{"compound": "Zn3Y6Al2In", "space_group": "Immm, orthorhombic", "method": "hybrid DFT (HSE06)", "E_form [eV per atom]": -0.5}
{"compound": "Mo2AuC", "space_group": "R-3m, rhombohedral", "system": "on the lattice of Nb2AuC", "method": "WC", "DOS near E_F (about ±0.2 eV) [states/eV per atom]": 0.723, "average electron speed at the Fermi level [10⁵ m/s]": 3.675}
{"compound": "RbIF6", "space_group": "R-3m, rhombohedral", "method": "r2SCAN+D3(BJ)-ATM", "lowest Γ-point phonon frequency excluding acoustic modes (imaginary reported as negative) [cm-1]": -98.27, "average electronic part of the relative permittivity": 2.314, "directionally averaged long-wavelength refractive index": 1.521, "linear birefringence (e-ray index minus o-ray index)": 0.033}
{"compound": "Mg2Hg2S3Se", "space_group": "R3m, rhombohedral", "system": "-1% biaxial strain in the (11-20) plane", "method": "MACE-MPA-0 (machine-learned potential)", "V/N [Å3/atom]": 26}
{"compound": "Ga3AlP2As2", "space_group": "Amm2, orthorhombic", "method": "PET-OMat-S (machine-learned potential)", "E_form [eV per atom]": -0.4}
{"compound": "NiMoO3", "space_group": "R-3", "system": "+2% biaxial strain in the (0001) plane, other dimensions held", "method": "DFT (PBEsol)", "magnetization M [Bohr magnetons per atom]": 0.2}
{"compound": "ordered Mg0.75Zn0.25Se", "space_group": "R-3m, rhombohedral", "method": "revPBE0+SOC", "calculated minimum direct band gap [eV]": 2.868}
{"compound": "TiCr5", "space_group": "C2/m, monoclinic", "method": "DFT (r2SCAN)", "remark": "without LO-TO splitting", "top zone-centre optical mode [cm-1]": 364}
{"compound": "AgRhGeS4", "space_group": "Imma, orthorhombic", "method": "DFT (r2SCAN)", "lowest Γ-point phonon frequency excluding acoustic modes (imaginary reported as negative) [cm-1]": 82.33, "Tr(κ_L)/3 at 300 K [W/(m·K)]": 4.960, "average lattice thermal conductivity of the isotopically pure crystal at 300 K [W/(m·K)]": 5.010}
{"compound": "SrCa2S3", "space_group": "P-3m1, trigonal", "method": "DFT (LDA)", "second-order elastic constant C13 [GPa]": 43.49, "second-order elastic constant C33 [GPa]": 107.6, "second-order elastic constant C44 [GPa]": 52.59, "VRH Poisson's ratio": 0.234, "isotropic aggregate V_P [km s⁻¹]": 6.144, "polycrystalline shear wave velocity [km s⁻¹]": 3.619}
{"compound": "K2LiTlI4", "space_group": "P2/m, monoclinic", "method": "DFT (r2SCAN)", "V/N [Å3/atom]": 41}
{"compound": "Sc2RhPd", "space_group": "P4/mmm, tetragonal", "method": "MACE-MPA-0 (machine-learned potential)", "E_form [eV per atom]": -1.0}
{"compound": "CdZn3SeS2Te", "space_group": "Cm, monoclinic", "method": "hybrid DFT (HSE06)", "E_form [eV per atom]": -0.7}
{"compound": "ZnIn2Se4", "space_group": "P-42m, tetragonal", "system": "-1% biaxial strain in the (001) plane", "method": "DFT (LDA)", "remark": "without LO-TO splitting", "top zone-centre optical mode [cm-1]": 229}
{"compound": "MgCd5S2Te4", "space_group": "P3m1, trigonal", "system": "at 1.5 GPa", "method": "HISS", "lowest Γ-point phonon frequency excluding acoustic modes (imaginary reported as negative) [cm-1]": 20.40}
{"compound": "TaNb3Ni2", "space_group": "Amm2", "system": "-1.6% biaxial strain in the (100) plane", "method": "r2SCAN+SOC", "DOS near E_F (about ±0.2 eV) [states/eV per atom]": 0.807, "E_strain [meV atom⁻¹]": 3.860, "⟨σ_∥⟩ (tension positive) [GPa]": -2.228}
{"compound": "hexagonal YSi2", "system": "+3.6% uniaxial strain along [1-100], other dimensions held", "method": "SCAN+rVV10", "remark": "doubtful", "E_strain [meV atom⁻¹]": 3.406}
{"compound": "ordered In0.2Al0.8N", "space_group": "Imm2, orthorhombic", "method": "vdW-DF-cx", "calculated E_g [eV]": 2.3, "experiment": "In0.2Al0.8N (alloy, P63mc): band gap = 4.24 eV (film, along c, 300 K, spectroscopic ellipsometry)"}
{"compound": "Ba2LaRuO6", "space_group": "R-3, rhombohedral", "method": "mTASK", "remark": "not the ground state", "largest atomic spin magnetic moment [μ_B]": 2.242, "experiment": "Ba2LaRuO6 (P-1): ordered moment = 1.96 μB (powder, for Ru, neutron diffraction)"}
{"compound": "Ni2CoIn3", "space_group": "Cmmm", "system": "on the lattice of Ni2AuIn3", "method": "optB88-vdW", "magnetization M [Bohr magnetons per atom]": 0.1}
{"compound": "TaNbWCu3", "space_group": "Pm", "method": "PET-OMat-S (machine-learned potential)", "isotropic shear modulus μ (Hill approximation) [GPa]": 56.19, "Young's modulus E in the Hill approximation [GPa]": 152.9, "VRH Poisson's ratio": 0.360, "isotropic aggregate V_P [km s⁻¹]": 4.594, "polycrystalline shear wave velocity [km s⁻¹]": 2.147, "θ_D from elastic constants [K]": 293.6}
{"compound": "Rb2NaMgF6", "space_group": "Fm-3m", "method": "PET-MAD-S 1.6 (machine-learned potential)", "remark": "without LO-TO splitting", "top zone-centre optical mode [cm-1]": 431}
{"compound": "CdCuVO4", "space_group": "Cm", "method": "DFT (r2SCAN)", "average Cu-site bond length (5 nearest neighbors) [Å]": 2.299}
{"compound": "Al", "space_group": "P6/mmm, hexagonal", "method": "r2SCAN+SOC", "DOS near E_F (about ±0.2 eV) [states/eV per atom]": 0.385}